Q: What does TM give for a neutral interstitial N atom in Ag4BiSb [#216] (24 atoms/cell)?
A: The density of states within about 0.4 eV of the Fermi energy is 0.352 states/eV per atom.

Q: What does r2SCAN meta-GGA give for WAg [#67]?
A: The V/N is 16.5 Å³/atom.

Task: estimate the DFT-LDA result for the (100) surface of Nb2WSi2 [#127] (thickness t = 9.8 Å).
Answer: WF 4.62 eV

Q: What does r2SCAN meta-GGA give for neutral interstitial Ti in TiSnPtS6 [#8] (27-atom host supercell, chemical potentials taken from the elemental phases) (remark: doubtful: it includes the strain energy of another functional's geometry)?
A: The formation energy is -1.85 eV.

Task: estimate the r2SCAN meta-GGA result for the (10-10) surface of WNi2 [#191] (thickness t = 10.5 Å).
Answer: computed E_gap 0.00 eV

Task: estimate the vdW-DF result for a neutral missing Lu atom (8-fold site) in Lu5Si3 [#193] (Lu-rich environment, 32 atoms per supercell) (remark: doubtful: it includes the strain energy of another functional's geometry).
Answer: formation energy 1.75 eV

Task: estimate the r2SCAN meta-GGA result for Rh3NiPt3 [Cmcm] (remark: doubtful).
Answer: V/N 14.1 Å³/atom

Q: What does MACE-MPA-0 (machine-learned potential) give for TiNiAg [#107]?
A: The shear modulus (VRH average) is 47.95 GPa, the VRH Young's modulus is 127.8 GPa, the elastic tensor component C11 is 166.8 GPa, the elastic tensor component C12 is 133.1 GPa, the elastic tensor component C13 is 94.48 GPa and the elastic tensor component C33 is 169.4 GPa.

Task: estimate the HSE06 hybrid DFT result for the (110) surface of Ti4NO [#109] (thickness t = 12.3 Å) (remark: doubtful: the cells may differ in a second way, such as a distortion that only some of them made, so their differences needn't come from the stated change).
Answer: WF 3.38 eV

Task: estimate the DFT (PBEsol) result for Ba3Sc2Bi4 [C2/m].
Answer: ΘD (elastic) 140.6 K

Q: What does r2SCAN meta-GGA give for HfNi2Ru4Zn [#38]?
A: The density of states within about 0.4 eV of the Fermi energy is 0.906 states/eV per atom, the shear modulus (VRH average) is 75.87 GPa, the VRH Young's modulus is 204.1 GPa, the ΔH_mix relative to HfNi6Zn (P-6m2) and HfRu6Zn (P-6m2) is -1.003 meV per atom, the polycrystalline Poisson's ratio ν (Hill average) is 0.345 and the longitudinal wave speed cL in a polycrystal is 5.251 km s⁻¹.

Q: What does MACE-MPA-0 (machine-learned potential) give for vanadium incorporated on the Ti sublattice in TiW2 [#227] (1 out of 8)?
A: The substitution energy is 0.94 eV.

Task: estimate the HISS+SOC result for Ga incorporated on the Si sublattice (site 1 of 3) in Nb2W3Si3C8 [#156] (Ga doping level: 16.7%).
Answer: density of states within about 0.4 eV of the Fermi energy 0.307 states/eV per atom

Task: estimate the HSE06 hybrid DFT result for Pb incorporated on the Al sublattice in antiperovskite Ti3AlC (1 out of 8).
Answer: density of states within about 0.4 eV of the Fermi energy 0.468 states/eV per atom

Q: What does MS-B86bl give for Nb3Ti3Ge2Si [P-62m] (remark: doubtful: it includes the strain energy of another functional's geometry)?
A: The formation energy per atom is -0.64 eV/atom.

Q: What does HSE06 hybrid DFT give for AuSnAs [#5]?
A: The computed direct band gap is 0.916 eV.

Task: estimate the r2SCAN meta-GGA result for the (100) surface of YSc2Sb3 [#139] (thickness t = 4.2 Å).
Answer: computed E_gap 0.74 eV

Task: estimate the HSE06 hybrid DFT result for SnSi3C [#160].
Answer: density of states within about 0.2 eV of the Fermi energy 0.097 states/eV per atom

Task: estimate the r2SCAN+D3(BJ)-ATM result for Nb substituting for Al in V3Al [Pm-3n] (1 in 8).
Answer: substitution energy 0.62 eV

Task: estimate the DFT (PBEsol) result for KNa2YBrCl5 [#1] (remark: doubtful).
Answer: directionally averaged hole effective mass (harmonic mean) 2.918 m₀

Task: estimate the HSE06 hybrid DFT result for Co incorporated on the Ir sublattice in IrSn2 [#225] (1 out of 8).
Answer: substitution energy 1.60 eV

Task: estimate the DFT (PBEsol) result for Hf substituting for Mo (site 2 of 2) in WMo4Rh5 [P4/mmm] (12.5% Hf).
Answer: density of states within about 0.4 eV of the Fermi energy 0.687 states/eV per atom

Q: What does r2SCAN meta-GGA give for NiAs-type SnCu [P63/mmc]?
A: The density of states within about 0.4 eV of the Fermi energy is 0.318 states/eV per atom.

Task: estimate the r2SCAN meta-GGA result for Au substituting for Ag in AgAlO2 [Pna21] (1 in 8).
Answer: computed maximum bandgap in the neighbourhood of the Fermi energy 1.446 eV and computed energy separation between the highest filled and lowest empty states 1.446 eV
Experimentally, undoped AgAlO2 (Pna21) has a band gap of 2.83 eV.